First-principles data

crystal, space group, case, theory, remark, result, measured
AlGa3Se2S2, -, sheet, GGA-PBE, -, enthalpy of mixing from the two-dimensional end members Al2SeS and Ga2SeS of the same structure type 6.986 meV/atom, -
Ag6ZnIn, P4/mmm, "V(In)^0, 32-atom cell", GGA-PBE, -, average outward relaxation of the first-neighbor shell around the defect -0.055 Å; largest atomic shift in the host crystal 0.086 Å, -
PtTe2, -, "P(Te) in a sheet, 4.17% P", LDA, -, E_vac − E_F 4.8 eV, -
In2Al3P4As, R3m, "Mg substituting for In (next to 4 P), 1 in 8", MACE-MPA-0 (machine-learned potential), -, ΔE_sub -0.6 eV, -
BAlAsBi, R3m, -, GGA-PBEsol, -, V/N 22 Å^3/atom, -
MnFe2Co(110) slab, P4mm, 8.0 Å film, GGA-PBE, -, E_vac − E_F 4.7 eV, -
W, Im-3m, -, GGA-PBEsol, -, a 3.154 Å, "a = 3.158 Å (bcc, 298 K)"
C54 TiSi2, Fddd, -, LDA, -, D(E) averaged from about 0.2 eV below to about 0.2 eV above E_F 0.360 states/eV per atom, -
ordered Al0.5Ga0.5P, P4/mmm, "Al(P)^0 (next to 4 Al and 2 Ga), 32-atom cell", GGA-PBEsol, -, D(E) averaged from about 0.4 eV below to about 0.4 eV above E_F 0.354 states/eV per atom, -
ordered Ga0.2Al0.8Sb, R3m, -, LDA, -, conduction-band effective mass 0.06 m₀, -
cubic GaSb(110) slab, -, 4.3 Å film, HSE, -, ionization energy 5.2 eV, "ionisation energy = 4.76 eV (single crystal, (110) face, photoelectric threshold)"
FePtNi4, P3m1, "Li(Ni) (next to 9 Ni and 3 Pt), 25% Li", GGA-PBEsol, -, D(E) averaged from about 0.4 eV below to about 0.4 eV above E_F 0.932 states/eV per atom; DOS spin polarization near E_F -41.47 %; total spin magnetic moment of the cell 4.152 μ_B; maximum site-projected spin moment 2.516 μ_B, -
AgCuF4, P21/c, "(001) surface, 10.6 Å film", LDA, -, calculated E_gap 0.0 eV, -
In6Ga6S6TeSe5, P31m, -, PBE+D3(BJ), -, ΔE_f -0.5 eV atom⁻¹, -
LuIn3, Pm-3m, -, GGA-PBE, doubtful, average v_F 7.004 10⁵ m/s, -
MgBe4Au3, R3, "Mg(Au)^0, 32-atom cell", GGA-PBE, -, average outward relaxation of the first-neighbor shell around the defect 0.057 Å; largest atomic shift in the host crystal 0.431 Å, -
Fe3Co(010) slab, Cmmm, 5.9 Å film, GGA-PBEsol, -, mean nearest-neighbor separation 2.398 Å; height difference between the highest and lowest nuclei in the film 3.995 Å; smallest interatomic separation 2.349 Å, -
FeSe, P4/nmm, "V(Fe)^0, under -1.5% of biaxial strain in the (001) plane, 32-atom cell, Se-rich", PET-OMat-S (machine-learned potential), doubtful: it includes the strain energy of another functional's geometry, energy of formation -0.1 eV, -
Ta2WMoP4, Amm2, "Te(P) (next to 1 Mo, 4 Ta and 1 W), 1 in 12", GGA-PBEsol, -, D(E) averaged from about 0.4 eV below to about 0.4 eV above E_F 0.347 states/eV per atom, -
AlN, F-43m, "(110) surface, 10.8 Å film", GGA-PBEsol, -, calculated direct band gap 2.660 eV, "AlN (F-43m): smallest direct gap = 5.93 eV (film, spectroscopic ellipsometry)"
Ca8Bi3SbO2, Amm2, -, LDA, -, conduction-band effective mass 0.18 m₀, -
InSbTe3, R3m, -, optB88-vdW, doubtful: it includes the strain energy of another functional's geometry, ΔE_f -0.2 eV atom⁻¹, -
Sn2GeTe4Se2, -, 2D slab, GGA-PBEsol, -, D(E) averaged from about 0.4 eV below to about 0.4 eV above E_F 0.421 states/eV per atom; enthalpy of mixing from the two-dimensional end members Sn2GeSe6 and Sn2GeTe6 of the same structure type 3.638 meV/atom, -
L10 NiCu(110) slab, -, 14.2 Å film, EAM (force field), -, surface energy per unit area 2.7 J m⁻², -
CdIn2Se4(101) slab, I-42m, 15.5 Å film, GGA-PBE, -, ionization energy 5.5 eV, -
NiFe(100) slab, Pmmn, 7.5 Å film, LDA, -, surface energy per unit area 3.3 J m⁻², -
Al2CS, R3m, "(11-20) surface, 6.9 Å film", HSE, -, ionization energy 5.3 eV, -
WPBr, R3m, "2D slab, 1 layer", PBE+D3(BJ), -, cleaving energy 1.0 J m⁻², -
TaCrAlC, P-3m1, -, LDA, doubtful: it includes the strain energy of another functional's geometry, ΔE_f -0.4 eV atom⁻¹, -
ordered InP0.5Sb0.5(11-20) slab, P3m1, 8.7 Å film, GGA-PBEsol, -, surface energy per unit area 0.4 J m⁻², -
ordered Ge0.75Si0.25, P3m1, "V(Ge)^0 (site 2 of 6), 32-atom cell, Ge-rich", PET-MAD-S 1.6 (machine-learned potential), -, energy of formation 2.6 eV, -
CdCl2, R-3m, "2D slab, 3 layers", PBE+D3, -, electron affinity (EA) 4.4 eV, -